DFT results

Co₂SrB₂N [No. 139] (at p = 5 GPa) was studied in r²SCAN, where its mean atomic volume equals 11 Å^3/atom.
Within AM05, AlY₂Si₂ [No. 71] is found to have a mean atomic volume of 20 Å^3/atom. Measurements on AlY2Si2 (Immm) find a volume of 20.17 Å³/atom (diffraction).
Zn3CdO4 [Pm-3m] was studied in GGA-PBEsol, where its mean atomic volume equals 11 Å^3/atom.
Within LDA, Tl₄CdP₄S [No. 160] is found to have a mean atomic volume of 26 Å^3/atom.
MgBa [No. 51] was studied in HSE06, where its mean atomic volume equals 42 Å^3/atom.
ZnK₂MgF₆ [No. 225] was studied in PBEsol+D3(BJ), where its mean atomic volume equals 13 Å^3/atom.
Al₅Ru [No. 47] was studied in r²SCAN, where its mean atomic volume equals 15 Å^3/atom.
Within r²SCAN, Zn₃Mg₃S₅Se [No. 156] is found to have a mean atomic volume of 22 Å^3/atom.
CsPbCl3 [R-3c] was studied in PET-MAD-S 1.6 (machine-learned potential), where its mean atomic volume equals 36 Å^3/atom. As measured, CsPbCl3 (Pm-3m) has a volume of 35.22 Å³/atom (diffraction).
Within PET-MAD-S 1.6 (machine-learned potential), Cd₂Au₂YMg [No. 164] ((0001)-plane biaxial strain: +0.5%) is found to have a mean atomic volume of 21 Å^3/atom.
Within GGA-PBEsol, Sc₂Sr₃O₆ [No. 139] is found to have a mean atomic volume of 15 Å^3/atom.
Within HSE06, CuAg₂RbS₂ [No. 139] is found to have a mean atomic volume of 25 Å^3/atom.
Li3Ga [Fm-3m] was studied in PET-OMat-S (machine-learned potential), where its mean atomic volume equals 16 Å^3/atom.
AlIn₂As₂Sb [No. 119] (at p = 6 GPa) was studied in r²SCAN+D3(BJ), where its mean atomic volume equals 26 Å^3/atom.
Within HSE06, ScAgGeO₄ [No. 82] is found to have a mean atomic volume of 17 Å^3/atom.
PdAl [P213] was studied in r²SCAN+rVV10, where its mean atomic volume equals 14 Å^3/atom.
Within HSE06, ZnS [P3m1] (-1% biaxial strain in the (10-10) plane) is found to have a mean atomic volume of 20 Å^3/atom. Experiment gives unstrained ZnS (8-layer polytype, P63mc) a volume of 19.71 Å³/atom (diffraction).
aluminium tetraoxycarbide [No. 36] was studied in LDA, where its mean atomic volume equals 12 Å^3/atom. Experiment gives Al4CO4 (Cmc21) a volume of 12.46 Å³/atom (diffraction).
RhAcH₆ [No. 166] was studied in HSE06, where its mean atomic volume equals 10 Å^3/atom.
GaZn₂CuTe₄ [No. 121] ((100)-plane biaxial strain: +0.8%) was studied in AM05, where its mean atomic volume equals 28 Å^3/atom.
Within r²SCAN+SOC, SnZnInLa [No. 47] is found to have a mean atomic volume of 25 Å^3/atom.
Within PET-MAD-S 1.6 (machine-learned potential), BeNa₂GeS₄ [No. 82] is found to have a mean atomic volume of 21 Å^3/atom.
Within HSE06, BiSnCu [No. 216] is found to have a mean atomic volume of 24 Å^3/atom.
Within vdW-DF3-opt2, W2IrAg [Pmmm] is found to have a mean atomic volume of 15 Å^3/atom.
Within MACE-MPA-0 (machine-learned potential), Sc2RhNi [P4/mmm] is found to have a mean atomic volume of 16 Å^3/atom.
half-Heusler NiZrGe [No. 216] ((001)-plane biaxial strain: -1.5%) was studied in PET-OMat-S (machine-learned potential), where its mean atomic volume equals 17 Å^3/atom.
Within HSE06, CdMgSSe [No. 160] ((0001)-plane biaxial strain: -2.25%) is found to have a mean atomic volume of 25 Å^3/atom.
Al₂PdLi [No. 225] was studied in HSE06, where its mean atomic volume equals 14 Å^3/atom. When Al2PdLi (Fm-3m) is measured, the volume is 13.81 Å³/atom (diffraction).
AgGaGeSeS3 [P1] was studied in GGA-PBEsol, where its mean atomic volume equals 23 Å^3/atom.
Pd₃Mo [No. 166] was studied in SevenNet-l3i5 (machine-learned potential), where its mean atomic volume equals 15 Å^3/atom.
zirconium triselenide [No. 11] ([010] axis strained uniaxially by -1%) was studied in r²SCAN+D3(BJ), where its mean atomic volume equals 24 Å^3/atom. In experiments on unstrained ZrSe3 (P21/m), the volume is 23.89 Å³/atom (diffraction).
SnAu₅ [No. 155] was studied in CHGNet 0.3.0 (machine-learned potential), where its mean atomic volume equals 19 Å^3/atom. Experimentally, it has a volume of 17.88 Å³/atom (diffraction).